At the PBEsol level, a TaW(100) slab (Cmmm, orthorhombic) (8.0 Å film) shows a mean nearest-neighbor separation of 2.668 Å, a separation of the film's two opposite outermost atomic planes of 6.247 Å and a shortest interatomic distance of 2.609 Å.
According to PBE, an ordered Na₀.₇₅Li₀.₂₅I(101̄0) slab (R3̄m, rhombohedral) (5.2 Å film) has an E_surf of 0.2 J/m².
According to PBE, the (100) surface of In2AlSb3 (I-4m2) (9.2 Å film) has an EA of 3.9 eV.
At the PBE level, a Sc₄CdPb(112̄0) slab (P6̄m2, hexagonal) (7.5 Å film) (remark: doubtful: it includes the strain energy of another functional's geometry) shows an E_surf of 1.1 J/m².
At the r2SCAN+rVV10 level, a two-dimensional structure of ZrSnS₄ (P2/m, monoclinic) (2 layers) shows an EA of 6.4 eV.
At the PBE level, the (100) surface of K2NiAs2 (Cmcm) (9.6 Å film) (remark: doubtful: it includes the strain energy of another functional's geometry) shows an E_surf of 0.4 J/m².
According to PBEsol, a CsCl-type LiPd(110) slab (4.2 Å film) has an E_surf of 1.1 J/m².
At the PBEsol level, a neutral native hafnium interstitial in Hf₃Ge₂ (P4/mbm, tetragonal) (40-atom cell) shows a N(E) within ~0.4 eV of EF of 0.518 states/eV per atom.
At the PET-OMat-S (machine-learned potential) level, a PdBiSb(010) slab (P1̄, triclinic) (10.9 Å film) shows an E_surf of 0.3 J/m².
At the PW91 level, MnP-type NiSi (Pnma) shows a DOS at the Fermi level of 0.261 states/eV per atom.
At the PBE level, the (110) surface of CoCu2 (Fm-3m) (5.9 Å film) shows a WF of 4.6 eV.
At the rVV10 level, V substituting for W (site 2 of 4) in W4Se5Te3 (Pm) (1 in 8) shows a calculated maximum gap around the Fermi energy of 0.635 eV and a calculated gap between the highest occupied and lowest unoccupied levels of 0.000 eV.
According to rSCAN, a vacancy-ordered double perovskite Rb₂SnBr₆(111) slab (6.1 Å film) has an IP of 6.7 eV.
At the PBEsol level, the (010) surface of CdZn2O3 (Imm2) (10.0 Å film) shows an IP of 6.2 eV.
According to r2SCAN, TaRuN (P4/nmm, tetragonal) has a N(E) within ~0.4 eV of EF of 0.573 states/eV per atom.
At the SevenNet-0 (machine-learned potential) level, a neutral vacant nitrogen site in HfNbCN (P3m1, trigonal) (36-atom cell, from the pure elements) shows a ΔEf of 2.1 eV.
At the PBE level, an ordered Ta₀.₅Nb₀.₅(010) slab (Cmmm, orthorhombic) (4.6 Å film) shows a WF of 4.7 eV.
According to LDA, the (11-20) surface of Ga5P3As2 (R3m) (5.9 Å film) has an IP of 5.4 eV.
At the r2SCAN+rVV10 level, a two-dimensional structure of Ge₂SiP₃ (Cm, monoclinic) (2 layers) shows an IP of 5.2 eV.
According to LDA, epsilon-FeSi (P2₁3, cubic) has a calculated gap between the highest occupied and lowest unoccupied levels of 0.135 eV.
According to r2SCAN, a (001)-oriented slab of MnTe₂ (about 8 Å thick) has a total magnetic moment per atom of 1.0 μB/atom.
According to LAK, a beta-Sn₃N₄(0001) slab (P6₃/m, hexagonal) (6.9 Å film) has an IP of 6.1 eV. In experiments on Sn3N4 (Fd-3m), the ionisation energy is 5.9 eV (film).
According to r2SCAN, a (110)-oriented slab of MgAg₂La (about 10 Å thick (on the ordered crystal's own axes), with Ca for the outermost La) has a N(E) within ~0.2 eV of EF of 0.552 states/eV per atom.
At the PBEsol level, Fe₂CoPd (P4/mmm, tetragonal) shows a K0 of 193 GPa.